First-principles data

Calculations on a sheet of orthorhombic tungsten vanadium sulfide WVS4 [Pmma] (2 layers) with rev-vdW-DF2 yield a mean density of states in a window of roughly ±0.2 eV centred on EF of 0.536 states/eV per atom. Calculations on rhombohedral HfZr2S3Se3 [R3] with rVV10 yield a mh* (harmonic average over directions) of 0.320 m0, a VRH shear modulus G of 23.31 GPa, a modulus of elasticity (Hill average) of 57.86 GPa, a stiffness matrix element C11 of 119.6 GPa and a stiffness matrix element C12 of 26.03 GPa. With r2SCAN, we obtain for tetragonal Al2SiTe [I-42d] a formation energy from the elements of -0.20 eV per atom. Calculations on triclinic tin ruthenium phosphide Sn4RuP4 [P1] with WC (remark: doubtful: it includes the strain energy of another functional's geometry) yield a formation energy from the elements of -0.18 eV per atom. With LAK, we obtain for rhombohedral lithium tin bismuth telluride LiSn3BiTe5 [R3m] an electron effective mass of 0.26 m0. With PBEsol, we obtain for trigonal cobalt nickel tungsten phosphide CoNiW2P4 [P-3m1] (remark: without LO-TO splitting) an ω_max(Γ) of 401 cm-1. Calculations on a neutral Mo vacancy defect in trigonal ZrMoSeTe3 [P3m1] (24-atom cell, from the pure elements) with PET-OMAD-S (machine-learned potential) (remark: doubtful: it includes the strain energy of another functional's geometry) yield an E_f of 2.82 eV. With rev-vdW-DF2, we obtain for monoclinic hafnium tin sulfide HfSn2S6 [C2/m] a formation energy from the elements of -0.88 eV per atom. With PBEsol, we obtain for CoRh2Se4 [Fd-3m] a mean atomic volume of 18.0 Å^3/atom. Calculations on a substitutional Y impurity at the Hf site in tetragonal cobalt hafnium silicide Co2HfSi2 [I4/mmm] (1 in 5) with OFR2 yield a mean density of states in a window of roughly ±0.4 eV centred on EF of 0.546 states/eV per atom. Calculations on a substitutional Zr impurity at the Hf site in tetragonal hafnium tantalum nitride HfTa2N [P4/nmm] (1 in 8) with r2SCAN yield an a of 3.292 Å, a c-axis lattice parameter of 11.18 Å, an average bond length at the dopant site (5 nearest neighbors) of 2.328 Å and a per-atom volume change ΔV/V0 of 0.226 %. Calculations on a substitutional Sb impurity at the Sn site (3-fold site) in monoclinic tritin tetraoxide [P2_1/c] (1 in 12) with r²SCAN+rVV10 yield an a of 8.078 Å, a b-axis lattice constant of 4.795 Å, a c-axis lattice parameter of 5.747 Å, an average bond length at the dopant site (3 nearest neighbors) of 2.023 Å and a per-atom volume change ΔV/V0 of -2.328 %. With AM05, we obtain for a neutral Ba vacancy defect (site 2 of 2) in rhombohedral potassium barium thallium iodide KBa2TlI6 [R3] (30-atom cell, from the pure elements) (remark: doubtful: it includes the strain energy of another functional's geometry) an E_f of 6.18 eV. With PET-OMat-S+D3(BJ) (machine-learned potential), we obtain for Bi4Sb2Se4S2Te3 [P-1] a VRH shear modulus G of 18.06 GPa, a modulus of elasticity (Hill average) of 46.26 GPa, a maximum zone-centre phonon frequency ω_max of the modelled cell of 221.6 cm-1, a mixing enthalpy with respect to P-1 Bi6Se4S2Te3 and P-1 Sb6Se4S2Te3 of -2.187 meV atom⁻¹ and an isotropic Poisson ratio (VRH) of 0.281. With GAM, we obtain for a substitutional Si impurity at the P site (next to 3 B and 1 Ga) in trigonal GaB2P2Sb [P3m1] (1 in 8) a substitution energy of 0.25 eV. With r2SCAN, we obtain for a substitutional S impurity at the O site in cubic antiperovskite Sr3SnO (1 in 7) an a of 5.215 Å, an average bond length at the dopant site (6 nearest neighbors) of 2.789 Å and a per-atom volume change ΔV/V0 of 4.025 %. Calculations on neutral Sb on the As site (site 6 of 6) in monoclinic Ga5Al2As6Sb [Cm] (42-atom cell, from the pure elements) with HSE06 yield an E_f of 0.57 eV. Calculations on a (010)-oriented surface of monoclinic RhSbO4 [P2_1/c] (4.6 Å film) with PBEsol yield an electron affinity χ of 6.39 eV. Calculations on a neutral Sn vacancy (site 1 of 3) in Ca2RhPt3Sn4 [P-4m2] (30-atom cell, from the pure elements) with r2SCAN yield an E_f of 1.58 eV. With PBEsol, we obtain for a substitutional Sn impurity at the In site in rhombohedral BaCa2Mg2In2 intermetallic [R-3m] (1 in 8) a mean density of states in a window of roughly ±0.4 eV centred on EF of 0.587 states/eV per atom. Calculations on monoclinic Pt2Au3Ag2 intermetallic [C2/m] with EAM (force field) (remark: without LO-TO splitting) yield an ω_max(Γ) of 163 cm-1. Calculations on a substitutional Pd impurity at the Co site (site 4 of 7) in trigonal Co7NiCu4 intermetallic [P3m1] (4.76% Pd) with PBEsol yield a mean density of states in a window of roughly ±0.4 eV centred on EF of 0.823 states/eV per atom, a spin polarization ratio near the Fermi energy of -41.81 %, a net spin magnetisation per cell of 32.27 Bohr magnetons and a max. atomic spin moment ms of 1.679 Bohr magnetons. Calculations on monoclinic NaLiMg4In2Se8 [Pm] with r2SCAN yield a mean atomic volume of 27.2 Å^3/atom. With r2SCAN, we obtain for a (100)-oriented surface of tetragonal Hf6FeNi intermetallic [I4/mmm] (11.2 Å film) an average nearest-neighbor distance ⟨dNN⟩ of 2.712 Å, a geometric slab thickness excluding atomic radii of 8.961 Å and a smallest interatomic separation of 2.550 Å. Calculations on delafossite AgAlO2 [R-3m] with HSE06 yield a theoretical largest eigenvalue gap in the neighborhood of the Fermi level of 2.866 eV and a theoretical E_LUMO − E_HOMO of 2.866 eV. As measured, AgAlO2 (R-3m) has an optical gap of 3.6 eV (powder, diffuse reflectance). Calculations on the (100) surface of CoPd3Ni4 [I4/mmm] (7.4 Å film) with HISS (remark: doubtful: the cells may be in different spin or electronic states, so their differences needn't come from the stated change) yield a magnetic moment per atom of 0.75 μ_B/atom. With PBEsol, we obtain for a (10-10)-oriented surface of hexagonal Zr2TiAl3 intermetallic [P6_3/mmc] (4.7 Å film) a theoretical energy band gap of 0.00 eV. Calculations on a (110)-oriented surface of tetragonal CoNi4 intermetallic [I4/m] (3.9 Å film) with r2SCAN yield a WF of 4.24 eV. Calculations on a sheet of tetragonal ThNAt [P4/nmm] (1 layer) with r²SCAN+D3(BJ) yield a cleaving energy of 0.29 J m-2. Calculations on a (11-20)-oriented surface of rhombohedral Sc4Ir3Ag intermetallic [R-3m] (9.1 Å film) with PBEsol yield a mean density of states in a window of roughly ±0.2 eV centred on EF of 0.610 states/eV per atom. Calculations on a (001)-oriented surface of triclinic Au2Cu13 intermetallic [P-1] (11.0 Å film) with PET-OMAD-S (machine-learned potential) yield a surface energy γ of 1.72 J m-2. Calculations on a (110)-oriented surface of tetragonal HfZrAg intermetallic [I4mm] (11.3 Å film) with r²SCAN+SOC yield a WF of 3.76 eV.